Compound	Symmetry	System	experimental value	Method	Remark	Result
CsRb3Cl4	Im-3m	-	-	PBEsol	-	total (electronic + ionic) dielectric constant 8.6
orthorhombic perovskite CaRuO3	-	(1 0 0)-oriented surface, t_film = 8.3 Å	-	PBEsol	-	total magnetic moment per atom 0.32 μB/atom
Hf3ScGa2Al2	C2/m	-	-	MACE-MPA-0 (machine-learned potential)	-	G_VRH 61.23 GPa; Hill-averaged Young's modulus 152.9 GPa; maximum zone-centre vibrational frequency of the computational cell 298.0 1/cm; mixing energy relative to Sc2GaAl and Hf2GaAl in the Cmmm structure 11.31 meV/atom; Poisson's ratio from the Hill-averaged bulk and shear moduli 0.249; speed of sound (longitudinal, polycrystalline) 4.593 km/s
B2PN	-	freestanding sheet	-	MACE-MPA-0 (machine-learned potential)	doubtful: the cell and its end members may not have kept one structure	E_mix (reference: BN and BP sheets of the same type) 428.0 meV/atom
Cs3BiSbBr9	P3m1	-	-	PBEsol	-	me* 0.36 m0
anatase-type ZrO2	I41/amd	-	ZrO2 (monoclinic, P21/c): formation enthalpy = -1100.6 kJ/mol (298 K)	PBE	-	E_f -3.45 eV atom⁻¹
HfZr3NbN5	Cm	neutral missing Zr atom (site 3 of 3), 30-site supercell	-	PBE	-	DOS near EF (about ±0.4 eV) 0.291 states/eV per atom
Cs2SnI6 double perovskite	-	neutral missing Cs atom, 36-site supercell	-	PBEsol	doubtful: the moment doesn't fit the electron count, so bands are partly filled on this k-mesh	total magnetic moment per cell 0.847 Bohr magnetons; largest local magnetic moment (spin contribution) 0.039 Bohr magnetons
PtNiAl2	P21	(1 0 0)-oriented surface, t_film = 9.5 Å	-	r2SCAN	-	DOS near EF (about ±0.2 eV) 0.316 states/eV per atom
Cu3Se2	P-421m	-	-	r2SCAN+D3(BJ)	-	DOS near EF (about ±0.2 eV) 0.818 states/eV per atom
beta-Ge3N4	P63/m	(0001)-oriented surface, t_film = 7.8 Å	-	PET-MAD-S 1.6 (machine-learned potential)	-	surface formation energy 2.27 J/m^2
sellaite (MgF2)	-	-	volume = 10.88 Å³/atom (diffraction)	r2SCAN+D4	-	volume per atom 10.8 Å³ per atom
MgAl2O4 spinel	Fd-3m	neutral Mg vacancy, 28-atom cell, from the pure elements	-	SevenNet-0 (machine-learned potential)	-	defect formation enthalpy ΔHf 8.40 eV
Co2NiSi6	Immm	(1 0 0)-oriented surface, t_film = 3.8 Å	-	PBEsol	-	mean nearest-neighbour distance 2.280 Å; film thickness t from the outermost nuclear positions 2.104 Å; minimum distance between any two atoms 2.269 Å
LuCu4Al8	Immm	neutral Lu antisite on the Cu site, 26-atom supercell, referenced to the pure elements	-	MACE-MPA-0 (machine-learned potential)	-	defect formation enthalpy ΔHf 2.09 eV
Pt6STe5	Cm	(0 1 0)-oriented surface, t_film = 17.5 Å	-	PBE	-	work function 4.75 eV
K6MnCl8	Fm-3m	-	-	PBEsol	-	largest local magnetic moment (spin contribution) 4.364 Bohr magnetons; Poisson's ratio from the Hill-averaged bulk and shear moduli 0.269; speed of sound (longitudinal, polycrystalline) 3.876 km/s; polycrystalline shear wave velocity 2.180 km/s; Debye temperature (elastic) 229.9 K
MoCoSi	F-43m	neutral H interstitial, 24-atom cell	-	PBEsol	-	total magnetic moment per cell 3.554 Bohr magnetons; largest local magnetic moment (spin contribution) 0.618 Bohr magnetons
CrB	Cmcm	(001) surface, 8.7 Å film	-	PBEsol	-	mean nearest-neighbour distance 1.936 Å; film thickness t from the outermost nuclear positions 7.250 Å; minimum distance between any two atoms 1.743 Å
β′-TiNi2Al	-	-	-	PBEsol	-	DOS near EF (about ±0.4 eV) 0.788 states/eV per atom
ScVSi2	Pmn21	(1 0 0)-oriented surface, t_film = 3.6 Å	-	rSCAN	-	CBM depth below vacuum 4.28 eV
InGaO3	R-3	(0001)-oriented surface, t_film = 4.8 Å	-	PBE0@PBE	-	CBM depth below vacuum 3.50 eV
chalcopyrite-type ZnGeP2	-	-	band gap = 2.2 eV (chalcopyrite, 0 K, direct)	LDA	-	computed max. energy gap near EF 1.093 eV; computed energy separation between the highest filled and lowest empty states 1.093 eV
Cu	Fm-3m	(1 1 0)-oriented surface, t_film = 10.1 Å	Cu (Fm-3m): mean surface energy = 1.7 J/m² (solid-vapor)	PBEsol	-	surface formation energy 1.93 J/m^2
Hf2N2O	C2/c	(0 0 1)-oriented surface, t_film = 4.8 Å	-	LDA	-	computed electronic band gap 0.40 eV
ordered Sr0.25Ca0.75Pb3	Im-3m	neutral N at an interstitial site, 32-site supercell	-	PBE	-	greatest distance moved by any host atom 0.061 Å
CeMo2CSi2	Cmmm	substitutional La on the Ce site, (110) biaxial strain ε∥ = +1% (ordered-cell indexing), 1 of 4 sublattice sites	-	PBEsol	-	substitution energy E_sub 0.00 eV
PbGe9	Cm	-	-	PBEsol	-	volume per atom 24.5 Å³ per atom
MoReS4	Cc	freestanding sheet, 1-layer slab	-	r2SCAN+D3(BJ)	-	computed electronic band gap 0.00 eV
PbSiGe2	P-4m2	substitutional Ga on the Si site, substitution level 1/8	-	PBE	doubtful	DOS near EF (about ±0.4 eV) 0.148 states/eV per atom
In2SiGeO7	Cm	-	-	PBEsol	-	average nearest-neighbor distance around Si (CN = 4) 1.644 Å; average nearest-neighbor distance around Ge (CN = 4) 1.756 Å
La2Zr2O7 pyrochlore	-	-	formation enthalpy = -4102 kJ/mol, or -3.865 eV/atom (powder, 298 K, high-temperature oxide melt drop solution calorimetry)	r2SCAN	-	E_f -3.80 eV atom⁻¹